{"formula": "NaCl-type barium monoxide", "xc": "rev-vdW-DF2", "cell volume per atom [Å^3/atom]": 21.1}
{"formula": "Bi4CoNi3O12", "sg": "P-1", "xc": "PBE+U", "cell volume per atom [Å^3/atom]": 12.3}
{"formula": "rutile stannic oxide", "sg": "P42/mnm, tetragonal", "case": "5 GPa", "xc": "DFT (PBE)", "cell volume per atom [Å^3/atom]": 12.2, "measured": "SnO2 (P42/mnm) at ambient pressure: volume 11.92 Å³/atom (diffraction)"}
{"formula": "Ba3HfTi2O9", "sg": "Cmmm, orthorhombic", "case": "+1% [100] uniaxial strain", "xc": "MACE-MPA-0 (machine-learned potential)", "energy difference ΔE with respect to the unstrained lattice [meV atom⁻¹]": 1.070, "axial stress under uniaxial loading (tensile positive) [GPa]": 2.485}